Computed values

ordered As2Te1.5S1.5 [P21/m]
functional: r2SCAN+rVV10
density: 5.08 g/cc
energy relative to competing phases: 102 meV/atom
cohesive energy per atom: 2.90 eV/atom
density of states at the Fermi level: 0.08 per eV per atom

LiZnN [F-43m]
functional: HSE06
computed direct gap Eg^dir: 1.90 eV
experimental value: band gap 1.98 eV (photoacoustic spectroscopy)

YNbP [Pnma]
functional: r²SCAN
magnetization M: 0.00 μB per atom

LaRh3Al2 [P6/mmm]
functional: GGA-PBE
density: 7.83 g/cc
energy relative to competing phases: 61 meV/atom
cohesive energy per atom: 5.61 eV/atom
density of states at the Fermi level: 0.56 per eV per atom

RaGa2Te4 [I422]
functional: r2SCAN+rVV10
density: 5.73 g/cc
energy relative to competing phases: 6 meV/atom
cohesive energy per atom: 3.44 eV/atom

SrMg4 [I4/mmm]
functional: r²SCAN
formation enthalpy: 0.04 eV/atom

As2Te2Se [R-3m]
functional: r²SCAN
largest principal effective mass of holes: 0.29 m_e
splitting between the top two valence bands at the VBM: 0.94 eV
smallest splitting between the lowest and next conduction bands near the conduction band minimum: 0.21 eV
minimum splitting between the top two valence bands near the VBM: 0.40 eV
r2SCAN hole effective mass averaged in the layer plane: 0.29 m_e

K3ScCl6 [P21/c]
functional: r2SCAN+rVV10
cell volume per atom: 27.2 Å³ per atom

TiOF2 [P2/m]
functional: r²SCAN
remark: without LO-TO splitting
maximum zone-center phonon frequency (no LO-TO splitting): 947 cm⁻¹

Na7SbS6 [R3]
functional: an independent-particle absorption spectrum (r2SCAN, shifted to HSE06's gap)
high-frequency dielectric constant ε∞ in the independent-particle approximation: 3.81
IPA birefringence Δn(0) in the static limit: 0.016
index of refraction n(λ → ∞) at the independent-particle level: 1.95
difference in optical absorption threshold between polarizations: 0.27 eV
computed offset of the absorption edge above Eg: 0.59 eV

In2Se3 [P31m]
functional: HSE06
computed Eg: 0.79 eV
experimental value: In2Se3 (phase not stated): band gap 1.3 eV

Th2B [R-3m]
functional: r2SCAN, from the optical spectrum
intraband plasma energy ħω_p: 4.53 eV

Bi6TeO12 [R-3], temperature: 300
functional: Boltzmann equation in PET-MAD, on a structure that the potential relaxed and DFT didn't
mean lattice thermal conductivity κL at 300 K (BTE, machine learning potential): 2.26 W m⁻¹ K⁻¹
κph at 300 K along the most thermally conductive direction, from the BTE using a machine learning potential (MLP): 3.34 W m⁻¹ K⁻¹
lowest principal lattice thermal conductivity (LTC) at 300 K from a phonon BTE calculation with a machine learning potential (MLP): 1.73 W m⁻¹ K⁻¹
κL anisotropy (max/min) at 300 K from the phonon BTE with an ML potential: 1.93
κL,avg (300 K, isotopically pure, BTE, MLIP): 2.27 W m⁻¹ K⁻¹
phonon ⟨Γ/ω⟩ at 300 K (MLIP, BTE): 3.4 %

Hf2NCl2 [P-3m1], wavelength: 633, thickness: 10
functional: PBEsol, for the best-conducting or the mean polarisation
lowest plasmon energy (best-conducting or mean polarization): 20.68 eV

Ca3InH [Pm-3m]
functional: r²SCAN
cell volume per atom: 24.6 Å³ per atom

HgIn2S4 thiospinel
functional: r2SCAN+rVV10
average electron effective mass: 0.10 m_e

NaSrTi2VSiO10 [C2]
functional: r²SCAN
remark: without LO-TO splitting
maximum zone-center phonon frequency (no LO-TO splitting): 962 cm⁻¹

CsGaO2 [C2/c]
functional: r²SCAN
density: 4.49 g/cc

ReO2F [P4/mmm]
functional: r2SCAN+rVV10, from the optical spectrum
intraband plasma energy ħω_p: 6.22 eV

ZrCuSn [P63mc]
functional: r²SCAN
cell volume per atom: 18.8 Å³ per atom

BaRh2Si2 [I4/mmm]
functional: GGA-PBEsol
resistivity ρ at 300 K: 17.8 micro-ohm cm

ScSCl [Pmmn]
functional: HSE06
computed direct gap Eg^dir: 3.12 eV

Pt5InP [P4/mmm]
functional: phonons alone in PBEsol, at 300 K
electron mean free path at 300 K: 22.3 nm

TiRh9 [P4/m]
functional: PBEsol, quasi-harmonic to first order
direction-averaged linear CTE at 300 K from PBEsol: 8.3 ppm/°C
DFT-PBEsol average linear TEC in the range 300–1000 K: 8.9 ppm/°C
PBEsol Grüneisen parameter γ at 300 K: 2.31
PBEsol thermal pressure coefficient at 300 K: 6.80 MPa/K

6H-PbI2
functional: full matrix elements in PBEsol, on HSE06's bands
electron mobility calculated with full electron–phonon matrix elements: 40 cm2/V·s

YBiCu2S4 [Pm]
functional: r²SCAN
cell volume per atom: 20.9 Å³ per atom

Mg3Ga [I4/mmm]
functional: r²SCAN
density: 2.95 g/cc
energy relative to competing phases: 48 meV/atom
cohesive energy per atom: 2.07 eV/atom
density of states at the Fermi level: 0.33 per eV per atom

Li2Te [P-43m]
functional: r²SCAN
magnetization M: 0.00 μB per atom

SnI2Cl6 [P-1]
functional: r²SCAN
principal EFG component Vzz at I: 197.66 10²¹ V/m²
EFG asymmetry parameter η at I: 0.00
highest ν_NQR(¹²⁷I): 986.5 MHz

YPaPoO6 [Cmcm]
functional: HSE06
computed Eg: 3.20 eV

sulvanite-type Cu3TaTe4, temperature: 300, bands: hse06, carriers: electrons, doping: 19
functional: phonons at Γ and the response to a field (r2SCAN)
AMSET input static dielectric constant ε0: 8.8
effective polar optical phonon energy: 17 meV

Te2O3F2 [Pmn21]
functional: r2SCAN+D4
ε(0): 8.0